Calculated properties

Crystal & Space group & Theory & Average volume per atom [A^3/atom] & experiment \\
\hline
BaGeNi & Pnma, no. 62 & r²SCAN & 25.2 & volume = 25.03 Å³/atom (293 K, diffraction) \\
I$_3$Y & R$\bar{3}$, no. 148 & r2SCAN+D4 & 43.5 & volume = 42.23 Å³/atom (293 K, diffraction) \\
AcPbPd$_2$ & Fm$\bar{3}$m, no. 225 & r2SCAN+rVV10 & 23.2 & - \\
Cl$_3$KSn & Cmc2$_1$, no. 36 & r²SCAN & 30.4 & - \\
BaLa3SnSb & P4/nmm & GGA-PBE & 36.4 & - \\
BrO$_2$Pb$_2$Tl & P4/nmm, no. 129 & HSE06+D3 & 22.9 & - \\
AsNdO$_4$ & P6$_2$22, no. 180 & r²SCAN & 16.9 & - \\
NiInSb & R-3m & r²SCAN & 20.1 & - \\
Cl$_{12}$Na$_2$PdZn$_3$ & P$\bar{3}$1m, no. 162 & rev-vdW-DF2 & 22.6 & - \\
Co2CuGa4 & R-3m & r²SCAN & 13.1 & - \\
GeNiPr & Pnma, no. 62 & r²SCAN & 19.4 & - \\
STl & Fm$\bar{3}$m, no. 225 & GGA-PBE & 25.1 & STl (I4/mcm): volume = 25.76 Å³/atom (diffraction) \\
orthorhombic LaInO3 & Pnma & r²SCAN & 14.1 & volume = 13.97 Å³/atom (295 K, diffraction) \\
F$_7$HfSc & P4$_2$mc, no. 105 & r²SCAN & 14.1 & - \\
SeSiTa & P4/nmm, no. 129 & r²SCAN & 19.1 & - \\
Hg2BeF6 & I-42m & r2SCAN+rVV10 & 13.2 & - \\
MgS$_3$Zn$_2$ & Cmc2$_1$, no. 36 & r2SCAN+rVV10 & 20.4 & - \\
Ta2N3Cl & C2/m & r²SCAN & 15.9 & - \\
half-Heusler BiCuMg & - & r²SCAN & 21.4 & - \\
MoO$_6$Te & R$\bar{3}$, no. 148 & r2SCAN+U & 12.0 & - \\
In$_5$La$_9$Ru$_4$ & I4/mmm, no. 139 & r²SCAN & 27.6 & - \\
half-Heusler IrMnSb & - & r²SCAN & 19.1 & - \\
ZnF2 & Fm-3m & r²SCAN & 10.3 & ZnF2 (P42/mnm): volume = 11.55 Å³/atom (diffraction) \\
Pr$_{2}$Co$_{2}$Si$_{2}$I & C2/c & r²SCAN & 22.7 & - \\
Ca3Mg4Si4 & Cm & r²SCAN & 22.1 & - \\
B$_2$CeIr$_2$ & I4/mmm, no. 139 & DFT-LDA & 13.9 & B2CeIr2 (Fddd): volume = 15.02 Å³/atom (diffraction) \\
B$_2$MoP$_4$ & P6$_3$/mmc, no. 194 & r²SCAN & 13.6 & - \\
Ba$_2$In$_3$LuO$_8$ & Pmc2$_1$, no. 26 & r²SCAN & 14.4 & - \\
AcB$_2$C$_2$Th & P$\bar{1}$, no. 2 & r²SCAN & 16.8 & - \\
CdI & C2/m & r2SCAN+D4 & 36.3 & - \\
NdZnAsO & R-3m & GGA-PBEsol & 18.3 & - \\
AgAuI2 & Ibam & r2SCAN+rVV10 & 31.5 & - \\